PBE+D3(BJ) run on ordered In0.5Ga0.5Se [P63mc], (0001) biaxial strain, ε = -1.5% finished: strain perpendicular to the (0001) plane = 0.832 %
DFT (PBEsol) run on Rb2O6IBr [R3m], +0.5% biaxial strain in the (10-10) plane finished: atomic volume = 18.1 Å3/atom
DFT (PBE) run on NaCrSe2 [R-3m] finished: maximum local spin moment = 2.828 Bohr magnetons; vs measured: ordered moment = 2.3 μB (for Cr, neutron diffraction)
PBE+D3(BJ) run on ZnAl2SiO6 [P-3m1] finished: ρ_calc = 3.926 g/cm³, mean distance to the closest neighbouring atom = 1.812 Å, lattice constant a = 2.912 Å, c lattice constant = 14.02 Å, average nearest-neighbor distance at the 6-coordinate Si site = 1.884 Å
PBE+U run on Na2MnTlF7 [Ima2] finished: lattice constant a = 11.06 Å, lattice parameter b = 7.835 Å, c lattice constant = 7.823 Å
PET-OMAD-S (machine-learned potential) run on ordered Sc0.4In0.4Al0.2N [R3m], uniaxial [0001] strain of -1.5% finished: atomic volume = 11.0 Å3/atom
PET-OMAD-S+D3(BJ) (machine-learned potential) run on GaBNP [P3m1], at a pressure of 5 GPa finished: G_VRH = 112.0 GPa, VRH Young's modulus = 280.9 GPa, elastic tensor component C11 = 350.8 GPa, elastic tensor component C12 = 112.6 GPa, elastic tensor component C13 = 75.86 GPa, elastic tensor component C33 = 488.8 GPa
DFT (r2SCAN) run on Sc2ZrAs2Se2 [Pmmm], (001) biaxial strain, ε = +2% finished: electronic density of states near the Fermi level (within about 0.2 eV) = 0.351 states/eV per atom
GFN1-xTB (tight binding) run on AlB3N2P2 [P3m1], (0001) biaxial strain, ε = -1.2% finished: electronic density of states near the Fermi level (within about 0.2 eV) = 0.168 states/eV per atom, strain energy = 6.203 meV atom⁻¹, mean biaxial stress (tension positive) = -7.684 GPa
PBE0 run on 2H-PbI2, (0001) biaxial strain, ε = -2.25% finished: theoretical E_g^dir = 3.532 eV; vs measured: unstrained PbI2 (P-3m1): band gap = 2.55 eV (a direct gap, at about 4 K, from the exciton series)
DFT (PBE) run on TiTaSi4 [F222] finished: atomic volume = 14.4 Å3/atom
DFT (PBE) run on MoAg [Cmmm], uniaxial [001] strain of -1% finished: lowest Γ-point phonon frequency excluding acoustic modes (imaginary reported as negative) = 70.36 1/cm
DFT (PBEsol) run on HfNb5CN5 [P3m1] finished: atomic volume = 10.7 Å3/atom
DFT (r2SCAN) run on PbFCl-type SrFCl finished: hole eff. mass (directional harmonic avg.) = 1.565 m_e
HSE06@PBE run on Zn6SSe3Te2 [P3m1], at 4.5 GPa finished: theoretical band gap = 1.31 eV
PET-OMat-S (machine-learned potential) run on α-CsPbI3 [Pm-3m] finished: G_VRH = 6.49 GPa, VRH Young's modulus = 17.03 GPa, elastic tensor component C11 = 35.03 GPa, elastic tensor component C12 = 5.07 GPa, elastic tensor component C44 = 3.42 GPa, Poisson's ratio from the Hill-averaged bulk and shear moduli = 0.311
DFT (PBE) run on ordered Sc0.6Al0.4N [R-3m], (0001) biaxial strain, ε = -4.5% finished: lattice constant a = 2.941 Å, c lattice constant = 38.27 Å, ρ_calc = 4.498 g/cm³, mean distance to the closest neighbouring atom = 2.109 Å, minimum first-shell distance around Al = 2.043 Å, longest Al–neighbour distance in the first coordination sphere = 2.065 Å
MACE-MPA-0 (machine-learned potential) run on HfTaSiGe [Pm] finished: bulk modulus = 150 GPa
DFT (PBEsol) run on ScPb2TaO6 [Amm2], biaxially strained by +3.6% in the (010) plane, cell otherwise fixed finished: lowest Γ-point phonon frequency excluding acoustic modes (imaginary reported as negative) = 42.68 1/cm
DFT (PBEsol) run on Pd2Ni2SiGe3 [Pm], +1% biaxial strain in the (001) plane finished: longest Pd–neighbour distance in the first coordination sphere = 2.912 Å, strain perpendicular to the (001) plane = -1.142 %
DFT (PBEsol) run on Al5P4As [I-4], -3% biaxial strain in the (001) plane finished: strain perpendicular to the (001) plane = 2.988 %
DFT (PBEsol) run on KTaO3 [Pm-3m] (remark: doubtful) finished: lowest Γ-point phonon frequency excluding acoustic modes (imaginary reported as negative) = 49.68 1/cm
rSCAN run on Nb2SnO6 [P-3m1], using the Nb2TiO6 cell parameters (remark: doubtful) finished: electronic density of states near the Fermi level (within about 0.2 eV) = 0.267 states/eV per atom
DFT (PBEsol) run on Sr3Pt2O7 [C2/m] finished: ρ_calc = 7.890 g/cm³, mean distance to the closest neighbouring atom = 2.116 Å, c lattice constant = 10.64 Å, lattice angle β of the conventional cell = 104.3 °, average nearest-neighbor distance at the 6-coordinate Pt site = 2.014 Å